{"formula": "Li2TaVO6", "sg": "R3", "xc": "DFT-PBE", "heat of formation [eV/atom]": -2.48}
{"formula": "Co1 Mn1 Pd2", "sg": "Pmmm", "xc": "PET-OMat-S (machine-learned potential)", "heat of formation [eV/atom]": -0.06}
{"formula": "Cd1 O4 Zn3", "sg": "Cm", "xc": "DFT-PBE", "heat of formation [eV/atom]": -1.30}
{"formula": "Nb1 O8 Ti2 W1", "sg": "Cm", "xc": "DFT (LDA)", "remark": "doubtful: it includes the strain energy of another functional's geometry", "heat of formation [eV/atom]": -2.96}
{"formula": "Ni2 Pt1 Si4 Ti1", "sg": "Pm", "xc": "PET-OMat-S (machine-learned potential)", "remark": "doubtful: it relaxed to a cell whose proportions differ from the given one's by over 8%", "heat of formation [eV/atom]": -0.48}
{"formula": "Ga1 N5 Sc4", "sg": "Immm", "xc": "DFT-PBEsol", "heat of formation [eV/atom]": -1.65}
{"formula": "Al3 N8 V3", "sg": "R3", "xc": "DFT-PBEsol", "heat of formation [eV/atom]": -0.91}
{"formula": "O2 Ru1", "sg": "Pa-3", "xc": "DFT (r2SCAN)", "heat of formation [eV/atom]": -1.12, "observed": "O2 Ru1 (P42/mnm): formation enthalpy -305.1 kJ/mol, or -1.054 eV/atom (298 K, Kubaschewski thermochemical tables)"}
{"formula": "Mo1 P3 Ta1 W1", "sg": "R3", "xc": "DFT-PBEsol", "heat of formation [eV/atom]": -0.74}
{"formula": "Ga2 N1 P1", "sg": "P-4m2", "xc": "DFT (LDA)", "heat of formation [eV/atom]": -0.42}
{"formula": "Al2 As2 In1 P1", "sg": "P3m1", "xc": "DFT-PBEsol", "heat of formation [eV/atom]": -0.35}
{"formula": "hexagonal FeGe", "sg": "P6/mmm", "case": "magnetic ordering: ferromagnetic", "xc": "DFT (r2SCAN)", "remark": "doubtful: it includes the strain energy of another functional's geometry", "heat of formation [eV/atom]": 0.04}
{"formula": "Nb4Ir3P8", "sg": "P-4m2", "xc": "DFT-PBE", "heat of formation [eV/atom]": -0.49}
{"formula": "O5 Sn1 W1", "sg": "I4mm", "xc": "DFT (LDA)", "remark": "doubtful: it includes the strain energy of another functional's geometry", "heat of formation [eV/atom]": -1.97}
{"formula": "Cl12 Cs4 Ge1 Ti1", "sg": "R-3m", "xc": "DFT-PBEsol", "heat of formation [eV/atom]": -1.72}
{"formula": "In2 Mn1 Te4 Ti1", "sg": "I-42m", "xc": "DFT-PBEsol", "heat of formation [eV/atom]": -0.23}
{"formula": "Co3 Cu3 La2", "sg": "Pmmm", "xc": "RPBE", "remark": "doubtful: it includes the strain energy of another functional's geometry", "heat of formation [eV/atom]": 0.39}
{"formula": "As1 Br1 W1", "sg": "P3m1", "xc": "PBE+D3(BJ)", "heat of formation [eV/atom]": 0.06}
{"formula": "Bi2PCl", "sg": "P3m1", "xc": "rev-vdW-DF2", "heat of formation [eV/atom]": -0.20}
{"formula": "Ge1 Sn1", "sg": "F-43m", "xc": "DFT (LDA)", "heat of formation [eV/atom]": 0.03}
{"formula": "Al3 As1 P2", "sg": "P3m1", "xc": "DFT (r2SCAN)", "heat of formation [eV/atom]": -0.70}
{"formula": "O6 Pb2 Ti1 V1", "sg": "P4/mmm", "xc": "DFT (r2SCAN)", "heat of formation [eV/atom]": -2.34}
{"formula": "In3 Pb2 Se2", "sg": "R-3m", "xc": "PW91", "remark": "doubtful: it includes the strain energy of another functional's geometry", "heat of formation [eV/atom]": -0.01}
{"formula": "Hf1 N3 Ti1 W1", "sg": "P3m1", "xc": "optB86b-vdW", "remark": "doubtful: it includes the strain energy of another functional's geometry", "heat of formation [eV/atom]": -1.31}
{"formula": "C6 Si5 Sn1", "sg": "P3m1", "xc": "PW91", "remark": "doubtful: it includes the strain energy of another functional's geometry", "heat of formation [eV/atom]": 0.00}
{"formula": "C2 I1 La3", "sg": "P-3m1", "xc": "DFT-PBE", "heat of formation [eV/atom]": -0.53}
{"formula": "In7N2P3As2", "sg": "Cm", "xc": "DFT (LDA)", "remark": "doubtful: it includes the strain energy of another functional's geometry", "heat of formation [eV/atom]": -0.11}
{"formula": "TiGe", "sg": "R-3m", "xc": "DFT-PBEsol", "heat of formation [eV/atom]": -0.37}
{"formula": "KTlIn2C2", "sg": "P-6m2", "xc": "PET-MAD-S 1.6 (machine-learned potential)", "heat of formation [eV/atom]": 0.75}
{"formula": "Al6 N1 P3 Sb2", "sg": "P3m1", "xc": "PET-OMAD-S (machine-learned potential)", "heat of formation [eV/atom]": -0.29}
{"formula": "Sn2Cd4Se3Te3", "sg": "Cm", "xc": "MACE-MPA-0 (machine-learned potential)", "heat of formation [eV/atom]": -0.39}
{"formula": "SnSi3C2Ge2", "sg": "Cm", "xc": "DFT (LDA)", "remark": "doubtful: it includes the strain energy of another functional's geometry", "heat of formation [eV/atom]": 0.26}